First-principles data

B2 LaAg by optB88-vdW -> bulk modulus 55 GPa [lab value: bulk modulus 48.9 GPa (270 K, from measured elastic constants)]
monoclinic LaPO4 (space group P21/c, monoclinic) by r²SCAN+rVV10 -> bulk modulus 122 GPa [lab value: bulk modulus 117 GPa (polycrystal)]
monoclinic Mg7Si4O14(OH)2 (space group C2, monoclinic) by DFT-r2SCAN -> bulk modulus 146 GPa [lab value: Mg1.75SiH0.5O4 (alloy, wadsleyite, Imma): bulk modulus 153 GPa (single crystal, hydrous; K0' fixed at 4, single-crystal X-ray diffraction)]
alpha-BeH2 by vdW-DF3-opt2, Reuss's bound, as under hydrostatic pressure -> bulk modulus 26 GPa
sapphire (Al2O3) by DFT-r2SCAN -> bulk modulus 259 GPa [lab value: bulk modulus 252 GPa (sapphire, 298 K)]
Ge by revTPSS -> bulk modulus 68 GPa [lab value: bulk modulus 77 GPa (298 K)]
B2 MgAg by rev-vdW-DF2 -> bulk modulus 68 GPa [lab value: bulk modulus 67.6 GPa (beta', single crystal, 150 K, from single-crystal elastic constants)]
jadarite (NaLiHSiB3O8) by RPBE -> bulk modulus 48 GPa
cubic perovskite KMnF3 (space group Pm-3m, cubic) by DFT (LDA) -> bulk modulus 83 GPa [lab value: bulk modulus 64 GPa (cubic perovskite, 298 K, Murnaghan equation of state fit, X-ray diffraction under pressure)]
γ-CuBr by DFT-HSE06 -> bulk modulus 41 GPa [lab value: bulk modulus 36.6 GPa (powder, high-pressure neutron diffraction)]
LiLuF4 (space group I41/a) by AM05 -> bulk modulus 84 GPa [lab value: bulk modulus 85 GPa (tetragonal I4_1/a, Birch-Murnaghan fit to experimental P-V data)]
Co3O4 (space group Fd-3m) by r²SCAN+U, Reuss's bound at 300 K -> bulk modulus 208 GPa [lab value: bulk modulus 190.5 GPa (polycrystal, 295 K, resonant ultrasound spectroscopy)]